Calculated properties

| Formula | Space group | Case | Theory | Result | experimental value |
|---|---|---|---|---|---|
| Mg$_{2}$Ir$_{2}$Ga$_{3}$ | C2/m | (001) biaxial strain, ε = +2.4% | mBEEF | DOS near E$_{F}$ (about ±0.2 eV) 0.387 states/eV per atom | - |
| TaCo$_{7}$ | Fm$\bar{3}$m | - | DFT-PBEsol | DOS near E$_{F}$ (about ±0.2 eV) 1.129 states/eV per atom; spin polarization near E$_{F}$ -50.78 %; largest local magnetic moment (spin contribution) 1.807 μB | - |
| IrNiCuAl | Pmmm | - | revTPSS | DOS near E$_{F}$ (about ±0.2 eV) 0.758 states/eV per atom; Fermi-surface average of v$_{F}$ 3.226 10⁵ m/s | - |
| Fe$_{4}$Al$_{3}$Ge | P4/mmm | - | DFT-PBEsol | DOS near E$_{F}$ (about ±0.2 eV) 0.966 states/eV per atom; spin polarization near E$_{F}$ -53.07 %; Hill-averaged shear modulus G$_{H}$ 114.6 GPa; Hill-averaged Young's modulus 288.2 GPa; elastic constant C$_{11}$ 311.2 GPa; elastic constant C$_{12}$ 145.6 GPa | - |
| Hf2PdN | Cmcm | +3% uniaxial strain along [100] | DFT-HSE06 | DOS near E$_{F}$ (about ±0.2 eV) 0.488 states/eV per atom; E$_{strain}$ 10.05 meV per atom; applied uniaxial stress (σ > 0 for tension) 7.580 GPa | - |
| MoPd | Pmma | +1.5% biaxial strain in the (100) plane | DFT-PBEsol | DOS near E$_{F}$ (about ±0.2 eV) 0.828 states/eV per atom; Fermi-surface average of v$_{F}$ 3.551 10⁵ m/s; E$_{strain}$ 9.712 meV per atom; mean in-plane stress σ$_{∥}$ (positive = tensile) 6.914 GPa | - |
| Ni$_{3}$Co | P6$_{3}$/mmc | (0001) biaxial strain, ε = -1.2% | DFT-PBEsol | DOS near E$_{F}$ (about ±0.2 eV) 1.484 states/eV per atom; spin polarization near E$_{F}$ -79.20 %; largest local magnetic moment (spin contribution) 1.713 μB; E$_{strain}$ 4.459 meV per atom; mean in-plane stress σ$_{∥}$ (positive = tensile) -6.011 GPa | unstrained Ni3Co (Fm-3m): ordered moment 1.9 μB (for Co, neutron diffraction) |
| Nb$_{2}$Al$_{3}$ | Cmcm | - | DFT-PBEsol | DOS near E$_{F}$ (about ±0.2 eV) 0.582 states/eV per atom | - |
| half-Heusler NiMnSb | F-43m | +1.5% biaxial strain in the (001) plane | DFT-PBEsol | DOS near E$_{F}$ (about ±0.2 eV) 0.247 states/eV per atom; Fermi-surface average of v$_{F}$ 8.087 10⁵ m/s; spin polarization near E$_{F}$ 95.25 %; largest local magnetic moment (spin contribution) 3.632 μB; E$_{strain}$ 4.218 meV per atom; mean in-plane stress σ$_{∥}$ (positive = tensile) 2.771 GPa | unstrained NiMnSb (F-43m): ordered moment 3.79 μB (for Mn, at 15 K, by polarised neutron scattering) |
| NbAlCo$_{2}$ | Amm2 | in the unit cell of NbIrCo$_{2}$ | r²SCAN-L | DOS near E$_{F}$ (about ±0.2 eV) 0.748 states/eV per atom | - |
| NbIr2Co | P4/mmm | - | DFT (LDA) | DOS near E$_{F}$ (about ±0.2 eV) 0.515 states/eV per atom; Fermi-surface average of v$_{F}$ 4.953 10⁵ m/s | - |
| Mg$_{3}$HgAg$_{2}$ | P4/mmm | - | M06-SX | DOS near E$_{F}$ (about ±0.2 eV) 0.239 states/eV per atom | - |
| TaNb$_{2}$W$_{4}$Ti | R$\bar{3}$m | - | HSE12s | DOS near E$_{F}$ (about ±0.2 eV) 0.717 states/eV per atom | - |
| CoRuCuAl$_{2}$ | P4mm | +3.6% shear deformation between [001] and [100] | SCAN+rVV10 | DOS near E$_{F}$ (about ±0.2 eV) 0.654 states/eV per atom | - |
| InRu2P | Cmcm | - | DFT-PBEsol | DOS near E$_{F}$ (about ±0.2 eV) 0.490 states/eV per atom | - |
| Hf$_{2}$Pt$_{3}$Cu$_{3}$ | Pmmm | at 6 gigapascals | DFT-HSE06 | DOS near E$_{F}$ (about ±0.2 eV) 0.408 states/eV per atom | - |